DFT results

We ran PW91 on AlInN2 [#166] (+3.38% shear deformation between [1-100] and [0001]) (remark: doubtful) and found that its hole mass (harmonic mean over directions) is 0.698 m_e.
When L12 Ni3Si is calculated with GFN1-xTB (tight binding) (remark: without LO-TO splitting), the top optical phonon is 159 cm⁻¹.
We ran DFT (PBE) on HfSiC2 [P3m1] (+1% uniaxial strain along [1-100]) and found that its volume is 13.3 Å³ per atom.
When unstrained MgO (Fm-3m) is measured, the band gap is 7.8 eV (direct). When MgO [Fm-3m] (+4.5% shear strain between [110] and [001]) is calculated with PBE0@PBE, the calculated smallest direct gap is 6.965 eV.
We ran r2SCAN meta-GGA on calcite (CaCO3) (ε = +3% along [0001], all other strain components zero) and found that its calculated band gap is 5.66 eV.
When CsCl-type TcTi is calculated with r2SCAN meta-GGA, the density of states within about 0.2 eV of the Fermi level is 0.806 states/eV per atom and the mean Fermi velocity is 6.052 10⁵ m/s.
We ran DFT (PBE) on MoWN [#119] and found that its calculated band gap is 0.00 eV.
We ran PET-OMAD-S (machine-learned potential) on W3Nb [#221] and found that its volume is 16.5 Å³ per atom.
When AlScN2 [#115] (+2% (001) biaxial strain, out-of-plane dimension fixed) is calculated with HSE03, the calculated smallest direct gap is 3.950 eV.
Experiment gives KF (Fm-3m) a band gap of 11.0 eV (rock-salt, approximate). We ran rSCAN on KF [Fm-3m] and found that its calculated band gap is 6.91 eV.
Experiment gives NbP (I41md) a band gap of 0 eV (non-centrosymmetric tetragonal, metallic, no gap). We ran HSE06 hybrid DFT on NbP [#109] (remark: doubtful: the step to a band edge, which was taken from another method's bands, may not hold here) and found that its calculated band gap is 0.00 eV.
When Nb2TaHfN4 [#187] is calculated with r2SCAN meta-GGA (remark: without LO-TO splitting), the top optical phonon is 658 cm⁻¹.
Experiment gives unstrained SiC (phase not stated) a Poisson's ratio of 0.17 (ceramic grade SiC-1) and a longitudinal speed of sound of 12.18 km/s (ceramic, SiC-B grade, density 3.23 g/cm3). When 2H-SiC [P63mc] (+3% biaxial strain in the (0001) plane) is calculated with DFT (PBEsol), the elastic constant C33 is 488.3 GPa, the elastic constant C44 is 148.4 GPa, the energy relative to the unstrained cell is 32.23 meV/atom, the mean in-plane stress, positive in tension is 15.97 GPa, the Poisson's ratio (Hill average) is 0.133 and the longitudinal speed of sound in a polycrystal is 11.58 km/s.
When L12 Cu3Au [#221] (P = 12 GPa) is calculated with DFT-LDA (remark: doubtful), the mean Fermi velocity is 8.496 10⁵ m/s.
In the lab, RbI (Fm-3m) shows a highest zone-centre phonon of 76 cm⁻¹ (film, far-infrared transmission). When rock-salt RbI [Fm-3m] is calculated with DFT (PBEsol) (remark: without LO-TO splitting), the top optical phonon is 74 cm⁻¹.
We ran r2SCAN meta-GGA on cubic AlP (ε_biax = +0.5% in the (001) plane) and found that its hole mass (harmonic mean over directions) is 0.365 m_e, its energy relative to the unstrained cell is 0.433 meV/atom and its mean in-plane stress, positive in tension is 0.688 GPa.